First-principles data

Formula, Space group, Case, Functional, Remark, Result, measured
α-PbO2-type SnO2, Pbcn, -, PBE, -, density 6.811 g/cm³; mean distance to the nearest neighbour 2.059 Å; lattice constant a 4.778 Å; lattice constant b 5.811 Å; lattice constant c 5.293 Å, "a = 4.714, b = 5.727, c = 5.214 Å (powder, X-ray diffraction, on the paper's own axes); SnO2 (cassiterite, P42/mnm): density 6.992 g/cm³ (299 K, X-ray diffraction)"
tetragonal ordered Zr0.125Ti0.875Co, I4/mmm, -, PBE, -, lattice constant a 6.013 Å; lattice constant c 12.07 Å, -
orthorhombic NbOS, Cmmm, -, SevenNet-0 (machine-learned potential), -, shear modulus (Hill average) 50.92 GPa; Young's modulus (Hill average) 138.6 GPa, -
tetragonal ZrO2, -, -, r2SCAN, -, elastic constant C33 301.3 GPa; elastic constant C44 27.56 GPa; Poisson's ratio (Hill average) 0.334; longitudinal speed of sound in a polycrystal 6.867 km/s; transverse speed of sound in a polycrystal 3.433 km/s; elastic Debye temperature 510.9 K, "Poisson's ratio 0.31 (tetragonal, TZP ceramic); ZrO2 (phase not stated): longitudinal speed of sound 7020 m/s (ceramic, sample density 5.70 g/cm3), transverse speed of sound 3660 m/s (ceramic, sample density 5.70 g/cm3)"
hexagonal AlZr, P-6m2, -, r2SCAN, without LO-TO splitting, highest zone-center phonon frequency 305 cm⁻¹, -
cubic TlMn4Ni3O12, Im-3, -, PBE+U, -, largest spin moment on one atom 3.480 μB, -
cubic Pd, Im-3m, -, WC, -, density of states within about 0.2 eV of the Fermi level 1.333 states/eV per atom; mean Fermi velocity 4.622 10⁵ m/s, -
GaAl7N8, Pmm2, -, HSE06@PBE, -, calculated smallest direct gap 4.542 eV, -
rhombohedral Al2SeTe2, R-3m, -, PBE+D3(BJ), -, volume 24.6 Å³ per atom, -
WVS4, P-6m2, -, PBE+D3(BJ), -, net magnetic moment 0.13 μB per atom, -
cubic Cs2SnI6, Fm-3m, -2% uniaxial strain parallel to [111], PBE, -, lattice constant a 12.01 Å; density 4.396 g/cm³; mean distance to the nearest neighbour 3.196 Å; shortest distance from Sn to its first shell of neighbours 2.909 Å; longest distance from Sn to its first shell of neighbours 2.909 Å; mean transverse strain 0.525 %, unstrained Cs2SnI6 (Fm-3m): a = 11.67 Å
wurtzite GaAs, P63mc, +2.4% uniaxial strain along [0001], MACE-MPA-0 (machine-learned potential), without LO-TO splitting, highest zone-center phonon frequency 242 cm⁻¹, "GaAs (P63mc): highest zone-centre phonon 267 cm⁻¹ (nanostructure, Raman scattering at room temperature)"